Q: What does HSE06@PBE give for Ga₃AlO₆ (R3) ([0001] axis strained uniaxially by +0.75%)?
A: The theoretical min. direct gap is 5.168 eV.
Measurements on Al0.5Ga1.5O3 (alloy, monoclinic beta, C2/m) find a band gap of 5.15 eV (film, XPS energy loss onset).

Task: estimate the HSE06@PBE result for KLiTaNbO6 (C2).
Answer: theoretical min. direct gap 5.800 eV

Q: What does DFT-LDA give for a freestanding sheet of Pb₂SSe (uniaxially strained in-plane by -2%, normal to a shortest lattice vector)?
A: The theoretical min. direct gap is 1.264 eV.

Q: What does HSE06 hybrid DFT give for CdZnO₂ (P3m1) (+2% biaxial strain in (0001), no Poisson relaxation)?
A: The theoretical min. direct gap is 1.470 eV.

Task: estimate the AM05 result for PbCdSe₂ (R3m).
Answer: theoretical min. direct gap 1.117 eV

Q: What does r2SCAN+rVV10 give for WMoO₆ (Amm2)?
A: The theoretical min. direct gap is 1.217 eV.

Task: estimate the DFT-LDA result for KSnI2Br (Amm2) (at 1.5 GPa) (remark: doubtful: the gap is so narrow that the bands may be crossed or inverted).
Answer: theoretical min. direct gap 0.128 eV

Q: What does TPSS give for SnSi₅ (P3m1) (+2.4% biaxial strain parallel to (0001))?
A: The theoretical min. direct gap is 0.302 eV.

Q: What does DFT-LDA give for 3C-SiC (+4.5% shear, axes [001] and [110])?
A: The theoretical min. direct gap is 4.185 eV.
Experimentally, unstrained SiC (cubic, F-43m) has a smallest direct gap of 6.0 eV (300 K).

Q: What does DFT (PBEsol) give for beta-Sn3N4 (P63/m) (-1.5% uniaxial strain along [0001]) (remark: doubtful: the gap is so narrow that the bands may be crossed or inverted)?
A: The theoretical min. direct gap is 0.111 eV.
In experiments on unstrained Sn3N4 (γ, spinel, Fd-3m), the band gap is 1.55 eV.

Q: What does RPBE give for beta-Ge3N4 (P63/m) (+1% biaxial strain in the (0001) plane, other dimensions held)?
A: The theoretical min. direct gap is 1.959 eV.

Task: estimate the GW (G0W0 from PBE) result for Ge5Si (P3m1) (remark: doubtful: the step to a band edge, which was taken from another method's bands, may not hold here).
Answer: theoretical min. direct gap 0.981 eV

Task: estimate the r2SCAN meta-GGA result for SnGe3Si12 (R3m) (+1.5% biaxial strain in the (0001) plane, other dimensions held).
Answer: theoretical min. direct gap 0.517 eV

Q: What does DFT-LDA give for 2H-WSe₂?
A: The theoretical min. direct gap is 1.502 eV.
As measured, it has a smallest direct gap of 1.62 eV (300 K, piezoreflectance).

Q: What does r2SCAN meta-GGA give for HfZrSe4 (I-4m2)?
A: The theoretical min. direct gap is 0.703 eV.

Task: estimate the optB88-vdW result for WMoSe₂Te₂ (P3m1) (at 0.5 GPa).
Answer: theoretical min. direct gap 1.205 eV

Task: estimate the r2SCAN0 result for Ga₂H₃P₃O₉ (P6₃/m).
Answer: theoretical min. direct gap 8.374 eV

Q: What does HSE06 hybrid DFT give for wurtzite AlAs (P63mc)?
A: The theoretical min. direct gap is 2.536 eV.
Experiment gives AlAs (zinc blende, F-43m) a smallest direct gap of 2.9 eV (photoresponse of surface barrier contact).

Task: estimate the DFT (PBE) result for BAl₂N₃ (P3m1).
Answer: theoretical min. direct gap 4.076 eV

Task: estimate the DFT (PBEsol) result for SrGe₂O₅ (P-1).
Answer: theoretical min. direct gap 2.495 eV

Task: estimate the GW (G0W0 from PBE) result for MgO (Fm-3m) (-0.8% uniaxial strain along [111]).
Answer: theoretical min. direct gap 7.662 eV
In experiments on unstrained MgO (magnesia, Fm-3m), the band gap is 7.8 eV.

Task: estimate the RPBE result for zinc-blende AlP (F-43m) (+1.5% biaxial strain in the (001) plane).
Answer: theoretical min. direct gap 2.861 eV
Measurements on unstrained AlP (zincblende, F-43m) find a smallest direct gap of 3.62 eV (298 K).

Task: estimate the DFT (PBEsol) result for YSc₂InN₄ (I-4m2) (+1.6% [110] uniaxial strain, lateral dimensions fixed).
Answer: theoretical min. direct gap 0.643 eV

Task: estimate the DFT (PBE) result for PbCaZr₂O₆ (P4/mmm).
Answer: theoretical min. direct gap 3.399 eV

Task: estimate the HSE06 hybrid DFT result for BaCaAsI (Pmm2) (lattice fixed to that of BaCaPI).
Answer: theoretical min. direct gap 1.690 eV

Q: What does DFT (PBE) give for lonsdaleite Si?
A: The theoretical min. direct gap is 0.989 eV.
Experimentally, Si (phase not stated) has a smallest direct gap of 3.4 eV (4.2 K, at Γ point).

Task: estimate the PBEsol0 result for HfZr₃O₈ (P-4m2).
Answer: theoretical min. direct gap 6.478 eV

Q: What does HSE06 hybrid DFT give for HfTiO4 (P21212)?
A: The theoretical min. direct gap is 4.238 eV.

Q: What does HSE06@PBE give for Al₂PAs (P-4m2)?
A: The theoretical min. direct gap is 2.151 eV.

Q: What does r2SCAN0 give for Ge₂SSe (Pmn2₁)?
A: The theoretical min. direct gap is 2.602 eV.
When Ge2SSe (alloy, Pnma) is measured, the smallest direct gap is 1.38 eV (polarised absorption and photoreflectance).

Q: What does HSE06@PBE give for RbCdBr3 (P63mc)?
A: The theoretical min. direct gap is 3.850 eV.

Q: What does HSE06@PBE give for pyrite-type CdS2 (Pa-3)?
A: The theoretical min. direct gap is 2.514 eV.